Te2O5 in P2_1
functional: r²SCAN
shear modulus: 45 GPa
Young's modulus: 106 GPa

La4Rh3Si in Pmm2
functional: r²SCAN
net moment: 0.00 μB/atom

Zn3SeS2(13-3) surface in Cc
functional: r²SCAN
surface energy: 0.50 J/m2

Ta4FeGa in P4/mmm
functional: r²SCAN
energy of formation: -0.03 eV/atom

SrLaFeSnO6 in Pc
functional: HSE06, on the structure from r2SCAN+U
electronic permittivity: 4.45

FeSi2 in Cmce
functional: r²SCAN
density: 5.08 g/cm³
energy above competing phases: -100 meV/atom
cohesive energy: 4.95 eV/atom
expt.: density = 4.93 g/cm³ (β, orthorhombic, X-ray)

arsenopyrite-type RuAsS
functional: PBEsol, with the gap widened to HSE06's
electronic permittivity with the gap widened to HSE06's: 16.6
static permittivity with the gap widened to HSE06's: 24.8

Sm5Pt2Te2 in Cmce
functional: r²SCAN
remark: without scattering by electrons; metallic, and in good metals electrons carry most of the heat; the lattice part leaves out scattering by electrons, so may be too high
lattice thermal conductivity along a at 300 K by the Boltzmann equation in r2SCAN: 0.76 W/(m K)
lattice thermal conductivity along b at 300 K by the Boltzmann equation in r2SCAN: 0.82 W/(m K)
lattice thermal conductivity along c at 300 K by the Boltzmann equation in r2SCAN: 0.84 W/(m K)
mean lattice thermal conductivity with one isotope of each element at 300 K by the Boltzmann equation in r2SCAN: 0.81 W/(m K)
lattice thermal conductivity in its best direction at 300 K by the Boltzmann equation in r2SCAN: 0.84 W/(m K)

ilmenite-type CdGeO3
functional: r2SCAN with independent particles and HSE06's gap, at 589 nm
birefringence at 589 nm, if that lies below the direct gap: 0.022
refractive index at 589 nm, if that lies below the direct gap: 2.01

Sr2CoWO6 in C2/m
functional: r2SCAN+U
largest atomic moment: 2.62 μB
magnetisation: 0.00 T
lead of parallel spins over the best other order: -9 meV per magnetic atom
expt.: Sr2CoWO6 (P21/c): ordered moment = 2.35 μB (powder, for Co, 4 K, neutron diffraction)

defect chalcopyrite ZnGa2Te4
functional: r²SCAN
calculated least direct gap: 1.52 eV
expt.: band gap = 1.35 eV (defect chalcopyrite, 298 K)

SrZnO2 in Pnma
functional: r2SCAN with the gap of HSE06, with independent particles
film's extinction coefficient k at 365 nm: 0.00
film's refractive index n at 365 nm: 2.03

Na5Pd2Tl5 in C2/m
functional: Meep, on r2SCAN
wire grid's extinction ratio at 365 nm: 16.3 dB
wire grid's transmittance at 365 nm: 61 %

TaW7 in P4/mmm, (113) surface
functional: r²SCAN
surface energy: 3.82 J/m2

HgZn2S3 in Fdd2
functional: r2SCANh
energy of formation: -0.75 eV/atom

Ca3SnSe4 in P4/mmm
functional: r2SCAN+rVV10
bulk modulus: 54 GPa